Computed values

Al2 Co3 Cu1 (P4/mmm) by HISS → calculated VBM–CBM gap 0.00 eV
ε-InSe, uniaxial strain ∥ [11-20]: +3.6% by mBEEF → calculated VBM–CBM gap 0.70 eV; vs experimental value: unstrained InSe (P-6m2): band gap = 1.31 eV (4 K, near-band-edge photoluminescence peak)
Hf1 N8 Si5 (I-4), (001) biaxial strain, ε_∥ = +3%, ε_⊥ = 0 by B3PW91 → calculated VBM–CBM gap 4.81 eV
Al2 Pd5 U1 (I4/mmm), biaxial ε_∥ = +2.25%, (110) plane by HSE06 → calculated VBM–CBM gap 0.00 eV
Bi1 Ge2 O3 (C2/m) by TPSS → calculated VBM–CBM gap 0.00 eV
Al1 Ge1 La1 Pt1 (Cmcm), uniaxial strain ∥ [010]: -2% by r2SCAN → calculated VBM–CBM gap 0.00 eV
C2 F6 Ni6 Si1 (P-31m) by HSE06 → calculated VBM–CBM gap 0.55 eV
VNi4Si5 (P3m1), on the lattice of VPt4Si5 by HSE06 → calculated VBM–CBM gap 0.00 eV
Li2 O3 Ta1 (C2/m), ordered, space group C2/m by HSE06 → calculated VBM–CBM gap 1.47 eV
Ba3 S1 Se2 (Immm), +3% shear, axes [001] and [100] by TASK → calculated VBM–CBM gap 3.42 eV
B1 C3 Hf4 (Pm-3m), uniaxial strain ∥ [111]: +2.4% by BLYP → calculated VBM–CBM gap 0.00 eV
As2 K1 Mg4 P1 (P4/mmm), at 2 gigapascals by HSE06 → calculated VBM–CBM gap 1.65 eV
In1 S1 Sc2 (R-3m), uniaxial strain ∥ [1-100]: +1.5% by MS0 → calculated VBM–CBM gap 0.00 eV
Mg1 Mo5 S8 (F-43m), at the lattice parameters of MgMo5Se8 by r2SCAN+SOC → calculated VBM–CBM gap 0.20 eV
Hf2 Se3 Sn1 Te3 (P3m1) by LDA+SOC → calculated VBM–CBM gap 0.00 eV
Mg1 O6 Sb2 (P-31m) by HSE06 → calculated VBM–CBM gap 4.24 eV; vs experimental value: Mg1 O6 Sb2 (P42/mnm): band gap = 4.05 eV (powder, UV-vis diffuse reflectance)
Ca2 Cr1 N3 (P-1) by HISS → calculated VBM–CBM gap 2.61 eV
Co1 Nb7 (Pm-3) by PBEsol → calculated VBM–CBM gap 0.00 eV
Bi1 Ca2 S5 Sc1 (Cmc21), at 6 gigapascals by r2SCAN → calculated VBM–CBM gap 2.17 eV
W1 Zr8 (I4/mmm), biaxial ε_∥ = -0.5%, (001) plane by PBEsol → calculated VBM–CBM gap 0.00 eV
Al1 As2 Ti5 Zr1 (Amm2) by OFR2 → calculated VBM–CBM gap 0.00 eV
Nb1 O7 Y3 (Cmcm), biaxial ε_∥ = +0.8%, (001) plane by evGW0@r2SCAN → calculated VBM–CBM gap 5.04 eV
Ni3 Ta2 (P4/nmm), biaxial ε_∥ = -0.5%, (001) plane by PBEsol → calculated VBM–CBM gap 0.00 eV
O47 W17 (P2/m) by r2SCAN → calculated VBM–CBM gap 0.00 eV
Cd1 Hg1 Si2 Te8 Tl4 (P-42m) by GW (G0W0@r2SCAN) → calculated VBM–CBM gap 1.42 eV
Mg2 Pb3 S3 Se2 (Imm2), biaxial ε_∥ = +2%, (001) plane by HSE06 → calculated VBM–CBM gap 1.34 eV
Co7 Ge4 Ni1 (C2/m) by HSE06 (remark: doubtful: the cell isn't fully relaxed) → calculated VBM–CBM gap 0.00 eV
Cu4 Si1 (I4/m) by OFR2 → calculated VBM–CBM gap 0.00 eV
As1 Cu1 Se4 (C2/m) by HSE06 → calculated VBM–CBM gap 0.00 eV
Fe1 Ga1 In1 (Pmmm), without spin polarization by r2SCAN → calculated VBM–CBM gap 0.00 eV
Hf2VSi2Ge (Cmmm) by HSE06 → calculated VBM–CBM gap 0.00 eV
Al3 Ga5 S3 Se5 (P3m1), at 4.5 gigapascals by HSE12 → calculated VBM–CBM gap 1.52 eV